chalcopyrite CuGaS2 was studied in DFT-LDA, where its ΔHf equals -0.74 eV per atom. CaBiI (space group Fmmm) (at 4 GPa) was studied in DFT (PBE), where its computed Eg equals 0.00 eV. Within Stillinger-Weber (force field), Cd3Zn3S5Se (space group P3m1) (+2% uniaxial strain along [11-20]) is found to have an E_strain of 2.956 meV per atom and an axial stress under uniaxial loading (tensile positive) of 2.100 GPa. cubic AlAs (biaxially strained by +2% in the (111) plane) was studied in DFT (PBE), where its volume per atom equals 24.2 Å3/atom. Experiment gives unstrained AlAs (F-43m) a volume of 22.67 Å³/atom (diffraction). Within GW (G0W0 from PBE), the indium aluminum phosphide InAl2P3 (space group P3m1, trigonal) is found to have a computed Eg of 1.89 eV. Within DFT (PBEsol), Zn4Bi3Sb (space group P-6m2) is found to have a density of electronic states g(E) within roughly 0.2 eV on either side of the Fermi level of 0.364 states/eV per atom. Within HSE06@PBE, ordered Sn0.5Si0.5O2 (space group Pmn21, orthorhombic) is found to have a computed Eg of 3.97 eV. TaW2MoC4 (space group Amm2) (on the lattice of TaW2MoN4) was studied in BLYP, where its density of electronic states g(E) within roughly 0.2 eV on either side of the Fermi level equals 0.355 states/eV per atom. Within DFT (PBE), NaYOS (space group Pmm2) is found to have a ΔHf of -2.09 eV per atom. the sodium gold aluminum chloride Na2AuAlCl6 (space group P4/mmm, tetragonal) was studied in DFT (PBE) (remark: doubtful: it includes the strain energy of another functional's geometry), where its ΔHf equals -1.24 eV per atom. Within PET-OMat-S (machine-learned potential), ordered Hf0.5Ti0.5NbC2 (space group R3m, rhombohedral) is found to have a modulus of rigidity (Hill average) of 168.6 GPa, a modulus of elasticity (Hill average) of 415.6 GPa, an elastic constant C11 of 477.1 GPa, an elastic constant C12 of 142.1 GPa, an elastic constant C13 of 159.6 GPa and an elastic constant C33 of 451.0 GPa. the sodium cadmium bromide Na6CdBr8 (space group Fm-3m, cubic) was studied in r2SCAN+D3(BJ), where its computed min. direct gap equals 3.980 eV. Within DFT-LDA, L12 NiPt3 (space group Pm-3m) is found to have a ΔHf of -0.05 eV per atom. Mg2GeZnO4 (space group R3m, rhombohedral) (in the Mg2CdZnO4 lattice) was studied in HSE03, where its computed min. direct gap equals 2.957 eV. Within DFT (PBEsol), Ag (space group Fm-3m, cubic) (remark: doubtful) is found to have a density of electronic states g(E) within roughly 0.2 eV on either side of the Fermi level of 0.263 states/eV per atom, a mean Fermi speed of 14.14 10⁵ m/s and a ΔE relative to P63/mmc of -0.09 meV per atom. PdAu6AgIn2 intermetallic (space group P3m1, trigonal) was studied in MACE-MPA-0 (machine-learned potential), where its ΔHf equals -0.08 eV per atom. Within DFT (PBEsol), the silver zinc lead sulfide Ag2ZnPbS4 (space group I-42m, tetragonal) (biaxially strained by +2.4% in the (100) plane) (remark: doubtful) is found to have a density of electronic states g(E) within roughly 0.2 eV on either side of the Fermi level of 0.277 states/eV per atom. Within DFT (PBEsol), hcp Ir (space group P63/mmc) is found to have a volumetric mass density of 22.56 g/cm^3, a mean nearest-neighbour distance of 2.707 Å, a cell length a of 2.722 Å, a unit cell dimension c of 4.408 Å and a smallest separation between any iridium atom and another atom of 2.707 Å. Experiment gives Ir (ccp, Fm-3m) a density of 22.65 g/cm³ (293 K). InGaScAlO6 (space group R3, rhombohedral) (uniaxial strain ∥ [0001]: +1%, transverse dimensions constant) was studied in DFT (PBEsol), where its E_strain equals 0.774 meV per atom and its axial stress under uniaxial loading (tensile positive) equals 2.843 GPa. the strontium tantalum niobium oxide SrTaNb2O6 (space group Amm2, orthorhombic) (uniaxial strain ∥ [001]: +1.6%, transverse dimensions constant) was studied in DFT-LDA, where its density of electronic states g(E) within roughly 0.2 eV on either side of the Fermi level equals 0.303 states/eV per atom and its axial stress under uniaxial loading (tensile positive) equals 5.434 GPa. Within PET-OMAD-S (machine-learned potential), ordered Y3Sc0.5Ga0.5N4 (space group P2/m, monoclinic) is found to have a lowest zone-center optical phonon frequency (negative if imaginary) of -61.40 cm⁻¹. Within DFT (PBE), Tl2PbSnI6 (space group P4/mmm) is found to have a volumetric mass density of 4.978 g/cm^3, a mean nearest-neighbour distance of 3.365 Å, a cell length a of 6.296 Å, a unit cell dimension c of 12.59 Å and a mean distance between the thallium site and the 12 closest atoms of 4.454 Å. ordered W0.5Mo0.5O3 (space group Cmm2, orthorhombic) (+1% [010] uniaxial strain) was studied in DFT (PBE), where its volume per atom equals 14.5 Å3/atom. Within DFT-LDA, YTiZr2 intermetallic (space group P3m1, trigonal) (remark: doubtful: it includes the strain energy of another functional's geometry) is found to have a ΔHf of 0.16 eV per atom.